Calculated properties

We ran PBEsol+DMFT on vanadium(IV) sulfide (VS₂) (#187) and found that its theoretical electronic band gap is 0.00 eV.
When zirconium monogermanide (ZrGe) (#216) is calculated with HSE12s, the theoretical electronic band gap is 0.48 eV. When ZrGe (Pnma) is measured, the band gap is 0 eV (metallic, no gap).
We ran PBEsol on SrPb₂Te₃ (#71) (fixed SrSn₂Te₃ cell) and found that its theoretical electronic band gap is 1.13 eV.
When C₂H₃As (#36) is calculated with RS-DDH+SOC, the theoretical electronic band gap is 5.36 eV.
When Rh₃Co (#194) is calculated with PBEsol+DMFT, the theoretical electronic band gap is 0.00 eV.
We ran SCAN on strontium aluminum tantalate (Sr₂AlTaO₆) (#123) (initial symmetry P4/mmm, configuration 1) and found that its theoretical electronic band gap is 3.23 eV.
We ran PBEsol on Ni₄V₂Ge₅ (#72) (-1% strain applied along the [100] axis) and found that its theoretical electronic band gap is 0.00 eV.
We ran HSEsol on Xe (P63/mmc) and found that its theoretical electronic band gap is 7.32 eV. In experiments on Xe (solid), the band gap is 9.28 eV (ionization to conduction band bottom).
When Ba₅Ga₆ (#187) is calculated with SCAN+rVV10, the theoretical electronic band gap is 0.00 eV.
We ran HSE03 on LaZnAl₂Ga (#107) and found that its theoretical electronic band gap is 0.00 eV.
We ran rev-vdW-DF2 on tetragonal strontium titanium oxide (#140) and found that its theoretical electronic band gap is 1.85 eV. Experimentally, SrTiO3 (I4/mcm) has a band gap of 3.22 eV (perovskite, single crystal, 8 K, photoluminescence).
When HgZn₃S₄ (#156) (under biaxial strain of +2% in the (0001) plane) is calculated with GW (G₀W₀@r2SCAN), the theoretical electronic band gap is 1.94 eV.
When SrRuS3 (Pnma) is calculated with HSE06, the theoretical electronic band gap is 0.00 eV.
We ran PBEsol on L12 PdCu₃ (-3% strain along the [111] axis, no transverse cell relaxation) and found that its theoretical electronic band gap is 0.00 eV. When unstrained PdCu3 (Fm-3m) is measured, the band gap is 0 eV (a metal, no gap).
We ran HSE06 on La₃CuHfSe₇ (#173) and found that its theoretical electronic band gap is 2.67 eV.
When CsRb₂Au₃Sb₂ (#166) is calculated with r2SCAN, the theoretical electronic band gap is 1.36 eV.
When C₄H₈Cl₂N₈Zn (#14) (at a pressure of 3 GPa) is calculated with HSE06+D3(BJ), the theoretical electronic band gap is 5.78 eV.
When RuMn₂Al₃ (#123) is calculated with MVS, the theoretical electronic band gap is 0.00 eV.
We ran HLE17 on Sc₃Rh₄Zn (#166) and found that its theoretical electronic band gap is 0.00 eV.
When Cd₄MgHgBe₂Te₈ (#44) is calculated with EV93, the theoretical electronic band gap is 1.31 eV.
When SrSbO₃ (#12) (fixed SrBiO₃ cell) is calculated with revM06, the theoretical electronic band gap is 3.61 eV.
We ran HSE06 on MnAl2HfO6 (R3) (remark: not the ground state) and found that its theoretical electronic band gap is 4.91 eV.
We ran rVV10 on C₁₈H₁₂N₂O₂ (#5) (at a pressure of 4 GPa) and found that its theoretical electronic band gap is 2.51 eV.
When LiSr₂AgP₂ (#187) (fixed LiBa₂AgP₂ cell) is calculated with HSE06, the theoretical electronic band gap is 0.90 eV.
We ran HSE06+D3(BJ) on C₂₀H₂₀F₆O₄PS₁₂ (#2) (at a pressure of 3 GPa) and found that its theoretical electronic band gap is 0.00 eV.
When L12 Fe₃Pt (+3% strain applied along the [110] axis) is calculated with PBEsol, the theoretical electronic band gap is 0.00 eV.
We ran HSE06 on Ni₆CuAgIn₄ (#139) (fixed Ni₆CuAgAl₄ cell) and found that its theoretical electronic band gap is 0.00 eV.
We ran HSE06@PBE on KLaZrSnO₆ (#82) and found that its theoretical electronic band gap is 5.97 eV.
When PtO2 (Pa-3) is calculated with HSE06, the theoretical electronic band gap is 1.18 eV. Measurements on PtO2 (P-3m1) find a band gap of 1.8 eV (nanostructure, quoted from Jin et al.).
We ran DD-RSH-CAM on Li₂CdSTe (#156) (under biaxial strain of +3% in the (0001) plane) and found that its theoretical electronic band gap is 2.72 eV.
When γ′-trinickel aluminide (#221) (biaxially strained by +2% in the (001) plane, cell otherwise fixed) is calculated with HSE06, the theoretical electronic band gap is 0.00 eV. Experiment gives unstrained Ni3Al (Cu3Au type, Pm-3m) a band gap of 0 eV (a metal, no gap).
We ran HSE06 on Ni₆Al₅Pb (#65) and found that its theoretical electronic band gap is 0.00 eV.